Computed values

formula	space group	case	method	remark	result	experiment
rock-salt ScSb	-	-	DFT (PBE)	-	V/N 25.4 Å³/atom	volume 24.87 Å³/atom (diffraction)
Zr2AlN	P63/mmc	+2% biaxial strain in the (0001) plane	DFT (PBE)	-	(0001) out-of-plane strain -1.361 %	-
Cu	-	-	revPBE	-	DOS near EF (about ±0.2 eV) 0.298 states/eV per atom; mean Fermi speed 10.89 10⁵ m/s; Drude plasma energy ħω_p averaged over directions 9.078 eV; ⟨ρλ⟩ (orientational average) 6.541 10⁻¹⁶ Ω m²	plasma energy 9.04 eV (unscreened Drude value)
Hf-Zn compound Hf₂Zn	I4/mmm	-	DFT (PBE)	-	elastic Debye temperature θD 267.1 K	-
W5Si3	I4/mcm	+2% uniaxial strain along [001]	DFT-LDA	-	DOS near EF (about ±0.4 eV) 0.564 states/eV per atom; strain energy 6.034 meV/atom; uniaxial tensile stress (negative in compression) 6.296 GPa	-
ordered AlAs₀.₅Sb₀.₅	R3m	+1% [11-20] uniaxial strain	DFT (PBEsol)	without LO-TO splitting	maximum zone-center phonon frequency (no LO-TO splitting) 354 cm-1	-
Sr3ZrSn2O9	Cmmm	-	HSE06@PBE	-	calculated E_gap 3.97 eV	-
yttrium scandium gallium nitride Y₃ScGa₂N₆	Pmmm	-	PET-MAD-S 1.6 (machine-learned potential)	-	minimum optical phonon frequency ω_min at the Γ point (imaginary modes negative) -246.1 cm-1	-